Simulation summary

When Al1 As1 In3 P3 (space group Amm2) is calculated with r2SCAN+D3(BJ)-ATM, the volume per atom is 24.7 Å³/atom.
We ran MACE-MPA-0 (machine-learned potential) on O6 Sn1 Ti2 (space group Ima2) and found that its volume per atom is 19.7 Å³/atom.
When Ag8 Ni1 (space group I4/mmm) is calculated with HSE03, the volume per atom is 16.9 Å³/atom.
We ran BEEF-vdW on Al1 Ca1 Ga1 Zn2 (space group C2) and found that its volume per atom is 19.8 Å³/atom.
We ran PBEsol on TiRh2Al3 (space group P4/mmm) (+0.75% biaxial strain in the (001) plane) and found that its volume per atom is 14.1 Å³/atom.
When CoGe2 (space group I4/mcm) is calculated with vdW-DF3-opt2, the volume per atom is 13.8 Å³/atom.
We ran HSE06 on Fe1 Hf3 Mn2 Sb6 (space group P-31m) and found that its volume per atom is 23.7 Å³/atom.
We ran HSE06 on Ba1 Cd1 Mg1 (space group P-6m2) and found that its volume per atom is 35.8 Å³/atom.
We ran PBEsol on Ge3 Se6 Sn2 (space group C2) and found that its volume per atom is 24.0 Å³/atom.
We ran PBEsol on Ge3 Si5 (space group P-4m2) (under biaxial strain of +3.6% in the (110) plane) and found that its volume per atom is 21.8 Å³/atom.
We ran HSEsol on Si5C (space group P-6m2) (-2% uniaxial strain along [1-100]) and found that its volume per atom is 16.2 Å³/atom.
When Na2 O6 Os1 Sr1 (space group Fm-3m) is calculated with r2SCAN, the volume per atom is 15.2 Å³/atom.
We ran BLYP on Al1 N1 Y3 (space group Pm-3m) (under biaxial strain of -0.8% in the (111) plane) and found that its volume per atom is 22.5 Å³/atom.
When Au2 In1 (space group Fd-3m) is calculated with MS-PBEl, the volume per atom is 19.8 Å³/atom.
When Al1 Ga1 In2 Te4 (space group C2) is calculated with PBEsol, the volume per atom is 32.2 Å³/atom.
We ran WC on Ba1 Bi1 Hg1 Rb1 (space group F-43m) and found that its volume per atom is 37.0 Å³/atom.
We ran PBEsol on pyrochlore Lu$_2$V$_2$O$_7$ (space group Fd-3m) (under uniaxial strain of +1.2% in the [110] direction) and found that its volume per atom is 10.9 Å³/atom.
When Cr3Si-type Nb$_3$Pt is calculated with PBEsol, the volume per atom is 16.9 Å³/atom. When Nb3Pt (Pm-3n) is measured, the volume is 17.13 Å³/atom (diffraction).
When Cd1 N2 Si1 (space group R-3m) is calculated with PBEsol, the volume per atom is 15.1 Å³/atom.
We ran r2SCAN on Pt3Au6ZnHg2 (space group Cmm2) (-2% biaxial strain in the (100) plane) and found that its volume per atom is 17.0 Å³/atom.
We ran GAM on MgZnAl (space group F-43m) and found that its volume per atom is 19.7 Å³/atom.
When O8 Si1 Sn1 Zn4 (space group I-4) is calculated with AM05, the volume per atom is 12.3 Å³/atom.
We ran rVV10 on Se3 Te1 Ti6 (space group Amm2) and found that its volume per atom is 20.2 Å³/atom.
When TiVCN (space group P4mm) is calculated with HSE06, the volume per atom is 9.1 Å³/atom.